DFT results

According to hybrid DFT (HSE06), ordered Ge0.25Si0.75 (P-4m2) has a calculated band gap of 0.94 eV. At the DFT (PBE) level, Cs4SnPI3 (P-6m2) (+1% uniaxial deformation along [0001]) shows a calculated band gap of 0.00 eV. According to DFT (PBEsol), Cs3NbAl2Ge3 (P-62m) has a calculated band gap of 0.00 eV. According to PBE0@PBE, SrAl2ZrO6 (Imm2) has a calculated band gap of 6.19 eV. According to DFT (r2SCAN), SnGeSi5C5 (Cm) (-2% biaxial strain in the (001) plane) has a calculated band gap of 0.00 eV. According to PW91, Sc2AlP3 (P-6m2) has a calculated band gap of 0.00 eV. According to DFT (r2SCAN), rutile tin(IV) oxide (P42/mnm) has a calculated band gap of 1.73 eV. Experiment gives it a band gap of 3.7 eV (rutile). At the GW (G0W0 from PBE) level, zinc-blende aluminium arsenide (F-43m) shows a calculated band gap of 2.06 eV. Measurements on it find a band gap of 2.16 eV (approximate). According to DFT-LDA, cubic strontium titanium trioxide (+2% strain along [110], no Poisson relaxation) has a calculated band gap of 1.72 eV. As measured, unstrained SrTiO3 (perovskite, Pm-3m) has a band gap of 3.25 eV (indirect). According to DFT (PBE), Hf2Ti2CN3 (Cm) (+1.6% biaxial strain in the (001) plane, other dimensions held) has a calculated band gap of 0.00 eV. According to HSE06@PBE, YInN2 (P4/nmm) (+1.6% uniaxial deformation along [110]) has a calculated band gap of 1.68 eV. At the DFT (PBEsol) level, Pt3NiSiGe3 (Pm) shows a calculated band gap of 0.00 eV. At the HSE06@PBE level, gallium monosulfide (P63mc) (lattice fixed to that of GaSe) shows a calculated band gap of 1.61 eV. When unstrained GaS (beta polytype, hexagonal, P63/mmc) is measured, the band gap is 2.53 eV (300 K, photomodulated reflectance). According to r²SCAN+rVV10, a 2D sheet of VSeTe (ε = +3% along the shortest lattice translation, zero transverse strain) has a calculated band gap of 0.45 eV. According to hybrid DFT (HSE06), InAlPSb (R3m) has a calculated band gap of 0.69 eV. According to GW (G0W0 from PBE), Ba2TiSnO6 (Pmm2) has a calculated band gap of 3.22 eV. At the DFT (PBEsol) level, Mn3Co3Al2N2 (Pmmm) (lattice fixed to that of Mn3Co3Ga2N2) shows a calculated band gap of 0.00 eV. At the DFT-LDA level, HfSnI8 (P2) shows a calculated band gap of 0.43 eV. According to r²SCAN+rVV10, a 2D sheet of TaNbSe2S2I4 has a calculated band gap of 1.61 eV. According to HSE03, CsPbI2Br perovskite (P4/mmm) has a calculated band gap of 1.69 eV. At the HSE06@PBE level, 2H-SnS2 (P-3m1) (+0.75% shear strain between [11-20] and [0001]) (remark: doubtful: the k-points may have missed a band edge, or a crossing of bands) shows a calculated band gap of 2.06 eV. As measured, SnS2 (P-3m1) has a band gap of 2.1 eV (n-type). At the GW (G0W0 from PBE) level, ordered Si0.5Ge0.5 (P3m1) shows a calculated band gap of 0.85 eV. In the lab, Si0.5Ge0.5 (alloy, amorphous) shows an optical gap of 1.43 eV (film, hydrogenated a-Si,Ge:H, about 50 at.% Ge, magnetron sputtered, Tauc plot). According to DFT (r2SCAN), InGa2Sb3 (C222) (remark: doubtful: the gap is so narrow that the bands may be crossed or inverted) has a calculated band gap of 0.11 eV. According to DFT-LDA, CdNSe3 (C2/m) has a calculated band gap of 0.00 eV. At the DFT (r2SCAN) level, Sc2InN3 (P-3m1) (-2% uniaxial deformation along [0001]) shows a calculated band gap of 1.48 eV. At the HSE06@PBE level, KCaCO3F (P-6m2) (-1% (0001) biaxial strain) shows a calculated band gap of 6.21 eV. At the hybrid DFT (HSE06) level, wurtzite indium monophosphide (P63mc) shows a calculated band gap of 1.45 eV. In experiments on InP (P63mc), the band gap is 1.42 eV (nanostructure, 300 K, photoluminescence). At the DFT (PBE) level, MnCoNi6 (P4/mmm) (+3% uniaxial strain along [001], other dimensions held) shows a calculated band gap of 0.00 eV. According to WC, a 2D sheet of hafnium(IV) oxide has a calculated band gap of 4.91 eV. According to DFT-LDA, In3Ga5Te3Se5 (P3m1) (+3% (0001) biaxial strain) (remark: doubtful: the gap is so narrow that the bands may be crossed or inverted) has a calculated band gap of 0.07 eV. According to hybrid DFT (HSE06), cubic diamond (carbon) (+0.5% (001) biaxial strain) has a calculated band gap of 5.16 eV. In experiments on unstrained C (diamond, Fd-3m), the band gap is 5.48 eV (CVD). At the DFT (PBEsol) level, ordered In0.5Sc0.5N (P3m1) (25% unlike-species pairs, P3m1 ordering) shows a calculated band gap of 1.15 eV.